Calculated properties

We ran MVS on Ag1 Ga1 O4 Zn2 (Aem2) and found that its median energy of optical transitions is 6.753 eV.
We ran DFT (PBEsol) on LaAlO3 (Imma) and found that its density is 6.580 g/cc, its average nearest-neighbor distance ⟨d_NN⟩ is 2.010 Å, its unit-cell parameter a is 5.340 Å, its unit-cell parameter b is 7.540 Å, its lattice constant c is 5.363 Å and its ⟨d_NN⟩ (Al site, 6-fold coordination) is 1.900 Å. In experiments on LaAlO3 (perovskite, R-3c), the density is 6.532 g/cm³ (from unit-cell volume).
We ran r2SCAN meta-GGA on TiRuPt2Si5 (P3m1) and found that its DOS within ~0.2 eV of E_F is 0.330 states/eV per atom.
We ran r2SCAN meta-GGA on C2 N1 Si3 W6 (P2) (biaxially strained by +1% in the (001) plane) and found that its distance from carbon to the furthest atom in its first coordination sphere is 2.208 Å.
When Hf3 Ir1 (Pm-3n) is calculated with LAK, the V/N is 19.8 Å³ per atom.
When Gd2 Ni1 O5 Sr1 (Immm) is calculated with DFT (PBEsol), the density is 7.557 g/cc, the average nearest-neighbor distance ⟨d_NN⟩ is 2.182 Å, the unit-cell parameter a is 3.702 Å, the unit-cell parameter b is 5.681 Å, the lattice constant c is 11.30 Å and the ⟨d_NN⟩ (Sr site, 10-fold coordination) is 2.846 Å.
When a nanosheet of Br2 Co1 Cr1 S2 (+2% uniaxial strain along the shortest lattice vector) is calculated with r2SCAN meta-GGA, the magnetization M is 0.50 μ_B/atom.
When C12H24N2Se2 (P-1) is calculated with r2SCAN+D3(BJ), the computed lowest direct band-gap energy E_dir is 1.794 eV.
We ran r2SCAN meta-GGA on AlSe2 (P1) (on the lattice of GaSe2) and found that its Debye temperature (elastic) is 221.5 K.
When Hg1 Pb1 S2 (P3m1) is calculated with r2SCAN meta-GGA, the density is 7.279 g/cc, the average nearest-neighbor distance ⟨d_NN⟩ is 2.618 Å, the unit-cell parameter a is 4.181 Å, the lattice constant c is 7.111 Å and the ⟨d_NN⟩ (Pb site, 6-fold coordination) is 3.016 Å.
When Ag4Ba2SrCaBi4 (C2/m) is calculated with r2SCAN+SOC (remark: doubtful: it includes the strain energy of another functional's geometry), the ΔH_f is -0.71 eV atom⁻¹.
When TaNb3As2P2 (Cm) (+2.25% biaxial strain in the (001) plane) is calculated with HSEsol, the computed electronic band gap is 0.00 eV.
When 87R-SiC (R3m) (+0.8% biaxial strain in the (0001) plane) is calculated with DFT (PBEsol), the V/N is 10.5 Å³ per atom. As measured, unstrained SiC (R3m) has a volume of 10.34 Å³/atom (diffraction).
We ran DFT (PBEsol) on delafossite silver aluminate (R-3m) (-0.75% strain applied along the [11-20] axis) and found that its V/N is 10.9 Å³ per atom. Measurements on unstrained AgAlO2 (P63/mmc) find a volume of 11.09 Å³/atom (diffraction).
When K1 Li1 P1 Tl1 (R3m) is calculated with HSE06 hybrid DFT (remark: doubtful), the conduction-band effective mass is 0.34 mₑ.
We ran rMS-RPBEl on HfPdSb (P-62m) (+0.5% biaxial strain in the (0001) plane) and found that its V/N is 19.4 Å³ per atom.